DFT results

MgIn₁₆Ge₇Te₃₂ [#82] by HSEsol => volume 35.1 Å³/atom
ordered Hg₀.₂₅Cd₀.₇₅ [#194] by r2SCAN meta-GGA => net moment 0.00 μB/atom
Al₃O₃N [#166] by r2SCAN+rVV10 => energy of formation -2.83 eV/atom
Mg₈HgZn₃Te₁₂ [#1] by r2SCAN+rVV10 => energy of formation -0.82 eV/atom
orthorhombic LuFeO₃ by r2SCAN+U => calculated least direct gap 2.74 eV; vs experiment: optical gap = 2.06 eV (taking the gap as direct, at an unstated temperature, from a Tauc plot of absorbance, on a powder)
Hf₁₂O₂₃ [#25], spin-paired calculation by r2SCAN meta-GGA => volume 12.9 Å³/atom
Cu₆SnWS₈ [#115], (110)-oriented surface by r2SCAN meta-GGA => surface energy 0.36 J/m2
AcGaO₃ [#221] by GW (G0W0@r2SCAN) => calculated band gap 5.43 eV
Sr₅Mo₂N₇ [#2] by r2SCAN meta-GGA => electronic permittivity by r2SCAN 5.38
Tl₂BaO₂ [#166] by r2SCAN meta-GGA => shear modulus 11 GPa, Young's modulus 30 GPa
Ti₂VC₂ [#166] by r2SCAN meta-GGA (remark: the magnetic order is undecided) => net moment 0.14 μB/atom
Li₂Ca₃Zn₂P₄ [#164], (0001)-oriented surface by r2SCAN meta-GGA (remark: on (0001), next to P and Zn) => barrier to splitting gaseous H2 in r2SCAN 0.888 eV, energy of H2's fragments side by side in r2SCAN 0.68 eV, transition-state energy for splitting H2 in r2SCAN 0.89 eV
SrCu₄Si₂ [#65] by r2SCAN meta-GGA => energy of formation -0.23 eV/atom
chalcopyrite magnesium germanium diphosphide by r2SCAN meta-GGA => static permittivity that screens a point charge 10.6
CaMo2O4 [Fd-3m] by r2SCAN+U => volume 13.7 Å³/atom
Cs₃LaV₂O₈ [#164] by r2SCAN meta-GGA => energy of formation -2.78 eV/atom
BaLaAuS₃ [#62] by HSE06 hybrid DFT => calculated least direct gap 2.39 eV, calculated band gap with spin-orbit coupling 2.29 eV
pyrochlore scandium pyrosilicate by a fit to the RPA's screening (on r2SCAN's bands) => inverse range of the screening 1.52 Å⁻¹
K₃Ca₂BiO₆ [#12] by r2SCAN meta-GGA => calculated band gap 2.32 eV
La₄Ir₂I [#166] by r2SCAN+D4 => bulk modulus 35 GPa
Y₂Ir₆B [#225] by r2SCAN meta-GGA => density 16.15 g/cm³, energy above competing phases -9 meV/atom, cohesive energy 7.06 eV/atom, states at Fermi level 0.40 per eV per atom
Hf₇Ir(P₂O₇)₈ [#1] by r2SCAN meta-GGA => density 4.14 g/cm³, energy above competing phases 8 meV/atom, cohesive energy 6.06 eV/atom
Ca2InN [Cmcm], (001) surface by DFT-LDA => work function 3.52 eV
Na₂MgBr₄ [#65], (001)-oriented surface by r2SCAN+rVV10 => surface energy 0.30 J/m2